With PBEsol, at 300 K with vibrations, we obtain for DyTl3 (Pm-3m) a volume at 300 K with vibrations by PBEsol of 25.86 Å³ per atom.
With PBEsol, at 300 K with vibrations, we obtain for NiHg3In (#166) a volume at 300 K with vibrations by PBEsol of 22.02 Å³ per atom.
With PBEsol, at 300 K with vibrations, we obtain for Ti2MoSn (#63) a volume at 300 K with vibrations by PBEsol of 16.86 Å³ per atom.
Calculations on NiSi2AsP2 (#44) with PBEsol, at 300 K with vibrations yield a volume at 300 K with vibrations by PBEsol of 17.94 Å³ per atom.
With PBEsol, at 300 K with vibrations, we obtain for TbRhSi3 (#107) a volume at 300 K with vibrations by PBEsol of 16.79 Å³ per atom.
Calculations on Tl3PbBi (I4mm) with PBEsol, at 300 K with vibrations yield a volume at 300 K with vibrations by PBEsol of 30.22 Å³ per atom.
Calculations on niobium iron antimonide half-Heusler with PBEsol, at 300 K with vibrations yield a volume at 300 K with vibrations by PBEsol of 17.14 Å³ per atom.
With PBEsol, at 300 K with vibrations, we obtain for Ni3Si6As2P7 (Imm2) a volume at 300 K with vibrations by PBEsol of 17.64 Å³ per atom.
Calculations on HfAl4C4 (#164) with PBEsol, at 300 K with vibrations yield a volume at 300 K with vibrations by PBEsol of 11.73 Å³ per atom.
With PBEsol, at 300 K with vibrations, we obtain for Zr5Sb4 (#193) a volume at 300 K with vibrations by PBEsol of 21.74 Å³ per atom.
Measurements on HoB2C2 (P4/mbm) find a volume of 10.09 Å³/atom (diffraction). Calculations on HoB2C2 (#127) with PBEsol, at 300 K with vibrations yield a volume at 300 K with vibrations by PBEsol of 9.91 Å³ per atom.
Calculations on Ca3ErGa2 (#26) with PBEsol, at 300 K with vibrations yield a volume at 300 K with vibrations by PBEsol of 27.11 Å³ per atom.
With PBEsol, at 300 K with vibrations, we obtain for Nowotny–Juza LiCdP a volume at 300 K with vibrations by PBEsol of 18.65 Å³ per atom.
Calculations on SrB2C6 (Fmm2) with PBEsol, at 300 K with vibrations yield a volume at 300 K with vibrations by PBEsol of 12.40 Å³ per atom.
In the lab, HoPd2Ge2 (I4/mmm) shows a volume of 17.78 Å³/atom (diffraction). With PBEsol, at 300 K with vibrations, we obtain for HoPd2Ge2 (#139) a volume at 300 K with vibrations by PBEsol of 17.88 Å³ per atom.
With PBEsol, at 300 K with vibrations, we obtain for Pd3Tl2Se2 (#166) a volume at 300 K with vibrations by PBEsol of 20.65 Å³ per atom.